Computed values

Mg2Zr2Al [I4/mmm]; MACE-MPA-0 (machine-learned potential); volume 20.9 Å³ per atom
CsCl-type CaPd [Pm-3m]; PET-OMAD-S (machine-learned potential); longitudinal speed of sound in a polycrystal 3.808 km/s; transverse speed of sound in a polycrystal 1.790 km/s; elastic Debye temperature 218.0 K
RuMn [R-3m], lattice parameters set to NiMn values; hybrid DFT (HSE06); density of states within about 0.2 eV of the Fermi level 1.025 states/eV per atom; mean Fermi velocity 4.415 10⁵ m/s
BaMnGe [P4/nmm], at 1 GPa; SevenNet-l3i5 (machine-learned potential) (remark: doubtful: it relaxed to a cell whose proportions differ from the given one's by over 8%); volume 28.4 Å³ per atom; vs expt.: BaMnGe (P4/nmm) at ambient pressure: volume = 26.73 Å³/atom (diffraction)